Compound & Space group & Case & experiment & Method & Volume per atom [Å³ per atom] \\
\hline
Li3Al2Bi2 & C2/m, monoclinic & (100) biaxial strain, ε = -1.6% & - & PET-OMAD-S (machine-learned potential) & 22 \\
GeSiN2O & Cc, monoclinic & - & - & PBE & 13 \\
Bi2S3 & R-3m & +2% uniaxial strain along [11-20] & unstrained Bi2S3 (Pnma): volume 25.11 Å³/atom (diffraction) & PBE+D3(BJ) & 26 \\
B20 CoGe & P213, cubic & - & - & RPBE & 13 \\